Within r²SCAN, Zr$_{5}$In$_{3}$C (P6$_{3}$/mcm, hexagonal) is found to have a bulk modulus of 104 GPa.
Within r²SCAN+U, SrLaMnSbO$_{6}$ (Pc, monoclinic) is found to have a bulk modulus of 143 GPa.
Within r²SCAN, Y2Cu2Sn (P4/mbm) is found to have a bulk modulus of 80 GPa.
zincochromite (zinc chromite) was studied in r²SCAN, where its bulk modulus equals 200 GPa. Experimentally, it has a bulk modulus of 183.1 GPa (spinel).
Within r²SCAN, GaP$_{3}$O$_{9}$ (gallium metaphosphate) (Cc, monoclinic) is found to have a bulk modulus of 70 GPa.
Within r²SCAN, Ba$_{2}$PtAl (Amm2, orthorhombic) is found to have a bulk modulus of 32 GPa.
Y4Zn3Ga (Pmm2) was studied in r²SCAN, where its bulk modulus equals 65 GPa.
Within r²SCAN, Mg$_{2}$GaSbO$_{6}$ (R3, rhombohedral) is found to have a bulk modulus of 170 GPa.
NdScSb (I4/mmm, tetragonal) was studied in r²SCAN, where its bulk modulus equals 70 GPa.
ReAl$_{12}$ (Im-3, cubic) was studied in r²SCAN, where its bulk modulus equals 105 GPa.
YAsP4 (P21/m) was studied in r²SCAN, where its bulk modulus equals 69 GPa.
α-As2Te3 (C2/m) was studied in r²SCAN+rVV10, where its bulk modulus equals 26 GPa. In the lab, As2Te3 (C2/m) shows a bulk modulus of 24 GPa (powder, high-pressure X-ray diffraction).